HfGeSi₄N₈ (space group No. 82), neutral antisite Ge on the Si sublattice (Ge_Si), 28-atom cell | GGA-PBE | computed widest gap near the Fermi level 2.297 eV | computed gap between filled and empty levels 2.297 eV
zinc-blende Si₀.₅Ge₀.₅, C substitutional on Si (C_Si), 1 in 16 | HSE06@PBE | computed widest gap near the Fermi level 0.872 eV | computed gap between filled and empty levels 0.872 eV [experiment: Si0.5Ge0.5 (alloy, amorphous): optical gap 1.43 eV (film, hydrogenated a-Si,Ge:H, about 50 at.% Ge, magnetron sputtered, Tauc plot)]
CsMnI₃ (space group No. 194), K substitutional on Cs (K_Cs), 1 in 6 | r2SCANh | computed widest gap near the Fermi level 3.812 eV | computed gap between filled and empty levels 3.812 eV | net spin moment of the cell 0.000 μB | largest spin moment on one atom 4.507 μB
LiNa₂CuSe₂ (space group No. 187), Cl substitutional on Se (Cl_Se) (next to 3 Li), 12.5% Cl | HSE | computed widest gap near the Fermi level 0.959 eV | computed gap between filled and empty levels 0.000 eV
Ga₃P₃H₂ (space group No. 160), Ge substitutional on P (Ge_P) (site 3 of 3), 1 in 12 | PBE+D3(BJ) (remark: doubtful: the moment doesn't fit the electron count, so bands are partly filled on this k-mesh) | computed widest gap near the Fermi level 1.171 eV | computed gap between filled and empty levels 0.000 eV
rhombohedral BaTiO₃, N substitutional on O (N_O), 16.7% N | HSE03 (remark: doubtful) | computed widest gap near the Fermi level 0.385 eV [experiment: undoped BaTiO3 (perovskite, P4mm): band gap 3.3 eV (approximate)]
ordered Ge₀.₂₅Si₀.₇₅O₂ (space group No. 81) | HSE06@PBE | computed widest gap near the Fermi level 6.943 eV | computed gap between filled and empty levels 6.943 eV
Mg₃CTe (space group No. 221), Bi substitutional on Te (Bi_Te), 1 in 8 | revPBE | computed widest gap near the Fermi level 0.671 eV | computed gap between filled and empty levels 0.000 eV
4H-ZnS | HSE06@PBE | computed widest gap near the Fermi level 3.457 eV | computed gap between filled and empty levels 3.457 eV [experiment: band gap 3.85 eV (4H)]
n = 2 Ruddlesden–Popper Sr₃Ti₂O₇, La substitutional on Sr (La_Sr) (12-fold site), 1 in 6 | GGA-PBEsol (remark: doubtful: the moment doesn't fit the electron count, so bands are partly filled on this k-mesh) | computed widest gap near the Fermi level 2.078 eV | computed gap between filled and empty levels 0.000 eV [experiment: undoped Sr3Ti2O7 (I4/mmm): band gap 3.44 eV (powder, 295 K, diffuse reflectance)]
HfZrTi₂Se₈ (space group No. 6), neutral antisite Hf on the Ti sublattice (Hf_Ti) (site 2 of 2), 24-atom cell | HSE | computed widest gap near the Fermi level 1.171 eV | computed gap between filled and empty levels 1.171 eV
Ga₃Al₂P₃As₂ (space group No. 8), Sn substitutional on Al (Sn_Al) (next to 1 As and 3 P), 1 in 6 | LAK | computed widest gap near the Fermi level 2.001 eV | computed gap between filled and empty levels 0.000 eV
Cd₃Zn₃Se₂Te₄ (space group No. 156), neutral Te vacancy (V_Te) (site 3 of 4), 36-atom cell | GGA-PBEsol | computed widest gap near the Fermi level 0.213 eV | computed gap between filled and empty levels 0.213 eV
Sc2InAl2N5 (space group R-3m) | GGA-PBE | computed widest gap near the Fermi level 1.426 eV | computed gap between filled and empty levels 1.426 eV
ordered In₂S₂.₅Se₀.₅ (space group No. 5) | r2SCAN+D3(BJ) | computed widest gap near the Fermi level 0.789 eV | computed gap between filled and empty levels 0.789 eV
w-AlN, Pb substitutional on Al (Pb_Al), under -1.5% of biaxial strain in the (0001) plane, 1 in 18 | GGA-PBE | computed widest gap near the Fermi level 2.079 eV | computed gap between filled and empty levels 0.068 eV [experiment: undoped AlN (2H, P63mc): band gap 6.2 eV (direct)]